Simulation summary

rhombohedral Al2MgO6Ti (R3), uniaxial ε_[0001] = -3.6%, ε⊥ = 0 / MACE-MPA-0 (machine-learned potential) / strain energy Es 12.23 meV/atom / tension-positive uniaxial stress -11.47 GPa
monoclinic Al2MgSSe3 (Cm) / r2SCAN+D3(BJ)-ATM / orientationally averaged electronic relative permittivity εr,∞ 4.790 / mean long-wavelength refractive index 2.188
rhombohedral NiPt (R-3m), biaxially strained by +2.25% in the (10-10) plane / DFT-r2SCAN / relative change in the (10-10) interplanar spacing -1.693 %
Mn2Fe2HfZrSi4 (C222), +5.4% shear strain between [010] and [001] / DFT-HSE06 / calculated VBM–CBM gap 0.00 eV
monoclinic Nb5Sn (P2/m) / DFT-HSE06 / calculated VBM–CBM gap 0.00 eV
tetragonal NbO10P2Sb (P4mm), (001) biaxial strain, ε∥ = +1.6%, ε⊥ = 0 / PET-MAD-S 1.6 (machine-learned potential) / strain energy Es 7.193 meV/atom / ⟨σ∥⟩ (tension positive) 6.002 GPa
MgCdC2N4 (R-3m), 1 + 1 superlattice / MS2 / cell volume per atom 12.1 Å3/atom
La2PtCuN (P4/mmm) / DFT-r2SCAN / average DOS within approximately ±0.2 eV of the Fermi level 0.588 states/eV per atom
tetragonal Ag2CuSiTe4 (I-42m), uniaxial strain ∥ [001]: +2% / DFT-PBEsol (remark: without LO-TO splitting) / ω_max(Γ) 319 cm^-1
W2OF8 (C2/m), +1.2% biaxial strain in the (001) plane / v2-sregTM (remark: doubtful: the gap is so narrow that the bands may be crossed or inverted) / calculated VBM–CBM gap 0.09 eV
B5N4Sb (Imm2), on the lattice of B5N4As / DFT-r2SCAN / mean nearest-neighbour (NN) spacing 1.598 Å / mean distance d_avg of the 4 nearest atoms from the Sb site 2.095 Å
w-boron monoarsenide / DFT-PBEsol / cell volume per atom 13.6 Å3/atom; vs measured: BAs (F-43m): volume 13.63 Å³/atom (diffraction)